At the r2SCAN0 level, PbZrO3 (space group Amm2) shows a V/N of 14.4 Å^3/atom. When it is measured, the volume is 14.36 Å³/atom (diffraction).
At the HSE06 level, gamma-WFe2O6 shows a calculated smallest direct gap of 3.03 eV, a ρ_calc of 6.88 g/cm³ and a decomposition energy (negative if stable) of 31 meV atom⁻¹.
At the r2SCANh level, orthorhombic Sn15GeO32 (space group Fmmm, No. 69) shows a total magnetic moment per atom of 0.00 μB per atom.
At the G0W0 from r2SCAN level, orthorhombic Nd3NS3 (space group Pnma, No. 62) (remark: 4f levels left out) shows a calculated Eg^QP (G₀W₀) of 2.29 eV.
According to r2SCAN, the (1-10) facet of triclinic Bi8CuAl7B16O48 (space group P1, No. 1) (remark: perhaps lowered by a distortion) has a surface energy per unit area of 0.87 J m⁻².
According to r2SCAN, hexagonal Mn6Si2B (space group P-62m, No. 189) has a total magnetic moment per atom of 1.96 μB per atom.
At the PBEsol level, Heusler InCu2Lu shows a ρ_calc of 10.33 g/cm³, a decomposition energy (negative if stable) of 36 meV atom⁻¹ and a N(EF) of 0.34 per eV per atom.
At the PBEsol level, the (111) facet of cubic CrV (space group Pm-3m, No. 221) (no spin) shows an electron work function of 4.11 eV.
At the an optimally tuned hybrid (PBE-based) level, tetragonal Ga2AgPSe2 (space group I-4m2, No. 119) shows a tuned short-range Fock exchange fraction α of 31.2 % and a mean-square spread of the Wannier orbital chosen for optimal tuning of 2.28 Å².
At the r2SCAN level, T1-phase NbNaO3 shows a ρ_calc of 4.62 g/cm³, a decomposition energy (negative if stable) of 9 meV atom⁻¹ and a cohesion energy of 5.94 eV atom⁻¹. Experiment gives NbNaO3 (orthorhombic, Pbcm) a density of 4.55 g/cm³.
According to r2SCAN, orthorhombic TaHfC (space group Pnma, No. 62) has a bulk modulus B0 of 213 GPa.
At the r2SCAN level, orthorhombic Ir2NiLa2 (space group Cmce, No. 64) shows a ρ_calc of 11.46 g/cm³, a decomposition energy (negative if stable) of 17 meV atom⁻¹, a cohesion energy of 6.00 eV atom⁻¹ and a N(EF) of 0.54 per eV per atom.